We ran BSE on r2SCAN on cubic RuO4 and found that its O K-edge linear dichroism is 0.00 Mb and its Bethe-Salpeter exciton binding energy E_b of the first O 1s absorption peak is 4.1 eV.

We ran r2SCAN meta-GGA on LaZn2NbN4 (space group I-42m, #121) and found that its net magnetization is 0.00 μ_B/atom.

When the HfVMo (100) surface (space group Imma, #74) is calculated with r2SCAN meta-GGA, the surface energy γ is 2.71 J/m2.

When Rb2PtAs2 (space group Cmcm, #63) is calculated with r2SCAN+rVV10 (remark: without LO-TO splitting), the highest Γ-point phonon frequency is 291 cm⁻¹.

We ran r2SCAN, with independent particles on ZrNb3O6 (space group P6322) and found that its imaginary part of the film's refractive index at 365 nm is 1.95 and its Re(ñ) of the film at 365 nm is 3.07.

We ran HSE06 hybrid DFT on KAuO2 (space group Pmmm, #47) and found that its calculated bandgap is 2.87 eV.

As measured, GaN (P63mc) has a band gap of 3.4 eV (hexagonal). When wurtzite GaN is calculated with evGW0 from r2SCAN, the smallest direct gap from eigenvalue self-consistent GW0 is 3.64 eV.

In experiments on GdBiFe2O6 (alloy, Pnma), the band gap is 1.8 eV (UV-vis absorption). When GdBiFe2O6 (space group Pm, #6) is calculated with HSE06 hybrid DFT, the calculated smallest valence-to-conduction band separation at the same k-point is 3.32 eV and the calculated band gap with SOC is 3.18 eV.